Computed values

lithium niobium oxide (Li7NbO6) (R3), (11-26)-oriented surface, terminated by O over LiO, from the bulk band edges; r2SCAN; EA: 1.12 eV
MgGa2GeN4 (I-42m), (110) surface, ending in N over 2 Ga, from the bulk band edges; HSE06; EA: 3.50 eV
Ir-Sn compound IrSn2 (Fm-3m), (100)-oriented surface, terminated by a half layer of Ir over 2 Sn; r2SCAN; work function: 4.57 eV
sinoite (Si2N2O), complex formed by interstitial H and interstitial H (H(i)–H(i)); HSE06 (remark: the host may rearrange around H_i–H_i(-2)); complex binding energy for n-type limit, E_F = E_c (positive if bound): -0.12 eV
LiEu4B3N6 (Im-3m); r2SCAN; cell volume per atom: 14.0 Å3/atom [measured: volume 14.62 Å³/atom (diffraction)]
iron copper antimonide (FeCuSb) (P4/nmm), (101)-oriented surface, terminated by Cu over Fe; r2SCAN; γ_surf: 1.21 J m⁻²
Bi4MnS7 (C2/m), (31-1) surface, ending in S over Bi; r2SCAN; position of filled surface states above the valence band edge: 0.19 eV; direction-averaged surface stress (tensile positive): 0.1 N/m
SrVO2(SeO3)F (Pbca), vanadium-site Ni (Ni(V)); r2SCAN with HSE06 band edges (remark: further charges may be stable); number of unpaired spins in charge state +3: 0.00; number of unpaired spins in charge state +1: 2; number of unpaired spins in charge state -1: 2; number of unpaired spins in charge state -3: 2
barium gallium aluminum telluride (BaGaAlTe4) (P4/nbm), Al-site Mg (Mg(Al)), at the allowed chemical potentials that minimize its formation energy; r2SCAN+rVV10 with HSE06 band edges; formation energy with the Fermi level at midgap: 0.46 eV
thulium platinum antimonide (TmPtSb) (F-43m), Sb-site Se (Se(Sb)), at the allowed chemical potentials that minimize its formation energy; r2SCAN with HSE06 band edges; formation energy with the Fermi level at midgap: 1.88 eV
monoclinic K2SnCl6, (10-2)-oriented surface, terminated by Cl over KCl; r2SCAN+rVV10; surface relaxation Δz of the outer Cl atoms (relative to the slab center, outward positive): -0.11 Å
zinc-blende BN, complex formed by the B vacancy and interstitial H (V(B)–H(i)); HSE06 (remark: v_B(-3) may not be converged); complex binding energy for n-type limit, E_F = E_c (positive if bound): 3.70 eV
rock-salt BaS, S-site N (N(S)); r2SCAN+rVV10 with HSE06 band edges (remark: further charges may be stable); number of unpaired spins in charge state +2: 1; number of unpaired spins in charge state 0: 1; number of unpaired spins in charge state -1: 0.00
SrAlO(BO3) (Pccn), (110)-oriented surface, terminated by O over O; r2SCAN; surface relaxation Δz of the outer O atoms (relative to the slab center, outward positive): -0.64 Å
Ni-Zn compound NiZn4 (I4/m), (121)-oriented surface, terminated by NiZn4 over NiZn4; r2SCAN; direction-averaged surface stress (tensile positive): 3.4 N/m
potassium strontium uranium oxide (K4SrU3O12) (Im-3m), (100)-oriented surface, terminated by a half layer of K4O2 over O, from the bulk band edges; HSE06; ionization potential: 5.01 eV